{"compound": "tetragonal SnZrSr₂O₆", "space_group": "P4/mmm, no. 123", "method": "DFT (PBE)", "average volume per atom [Å3/atom]": 14.2}
{"compound": "cubic Ni₂Sc", "space_group": "Fd3̄m, no. 227", "method": "DFT (PBE)", "average volume per atom [Å3/atom]": 13.8, "expt.": "volume 13.72 Å³/atom (diffraction)"}
{"compound": "orthorhombic V₂TaNbSi₄", "space_group": "Pmmm, no. 47", "system": "P = 16 GPa", "method": "WC", "average volume per atom [Å3/atom]": 13.2}
{"compound": "monoclinic CrMo₆WN₈", "space_group": "Pm, no. 6", "system": "ε_biax = +2% in the (001) plane, all other strains zero", "method": "DFT (r2SCAN)", "electronic density of states near the Fermi level (within about 0.4 eV) [states/eV per atom]": 0.464}
{"compound": "BaLaFe2O6", "space_group": "R32", "method": "hybrid DFT (HSE06)", "net magnetic moment μ [Bohr magnetons per atom]": 0.90}
{"compound": "TiNbN2", "space_group": "C2/m", "system": "-1.5% uniaxial strain along [010]", "method": "AM05", "calculated bandgap energy [eV]": 0.00}
{"compound": "trigonal B₂NP", "space_group": "P3̄m1, no. 164", "method": "rev-vdW-DF2", "electronic density of states near the Fermi level (within about 0.2 eV) [states/eV per atom]": 0.286, "mean carrier speed at the Fermi energy [10⁵ m/s]": 9.627}
{"compound": "trigonal SnTiSi₂O₈", "space_group": "P3, no. 143", "system": "P = 3 GPa", "method": "DFT (PBEsol)", "cell length a [angstrom]": 5.066, "lattice parameter c [angstrom]": 9.415, "ρ [g cm⁻³]": 2.783, "average nearest-neighbor distance ⟨dNN⟩ [angstrom]": 1.696, "shortest O–neighbor distance in the first coordination shell [angstrom]": 1.604, "longest center-to-vertex distance in the O coordination polyhedron [angstrom]": 1.933}
{"compound": "trigonal ZnCdSe₂", "space_group": "P3m1, no. 156", "method": "DFT (r2SCAN)", "calculated bandgap energy [eV]": 1.20, "expt.": "ZnCdSe2 (alloy, F-43m): band gap 2.1 eV (experimental value quoted from Adachi's 2009 compilation)"}
{"compound": "tetragonal Zr₂CaBaO₆", "space_group": "P4/mmm, no. 123", "system": "input structure: variant 1 in space group P4/mmm", "method": "DFT (PBEsol)", "calculated minimum vertical band gap [eV]": 3.263}
{"compound": "cubic InLi₃", "space_group": "Fm3̄m, no. 225", "method": "PET-MAD-S 1.6 (machine-learned potential)", "compression modulus [GPa]": 24}
{"compound": "Zn5Se3Te2", "space_group": "Imm2", "method": "DFT (r2SCAN)", "conduction-band effective mass [m₀]": 0.12}
{"compound": "monoclinic NiCoFe₂", "space_group": "P2/m, no. 10", "system": "uniaxial [010] strain of +1%", "method": "DFT (PBEsol)", "net magnetic moment μ [Bohr magnetons per atom]": 1.86}
{"compound": "cubic MnS₂", "space_group": "Fd3̄m, no. 227", "system": "uniaxial ε_[111] = +1.5%, ε⊥ = 0", "method": "DFT (PBEsol)", "electronic density of states near the Fermi level (within about 0.4 eV) [states/eV per atom]": 0.379, "spin polarization P close to the Fermi level [%]": -10.66, "maximum local spin moment [μB]": 2.676, "E_strained − E_unstrained [meV atom⁻¹]": 0.698, "axial stress under uniaxial loading (tensile positive) [GPa]": 1.040, "expt.": "unstrained MnS2 (Pa-3): ordered moment 5 μB (for Mn, 4.2 K)"}
{"compound": "cubic Cr₂Bi₂O₇", "space_group": "Fd3̄m, no. 227", "method": "DFT (r2SCAN)", "net magnetic moment μ [Bohr magnetons per atom]": 0.69}
{"compound": "Li2TaNbO6", "space_group": "C2", "method": "HSEsol", "calculated bandgap energy [eV]": 5.25}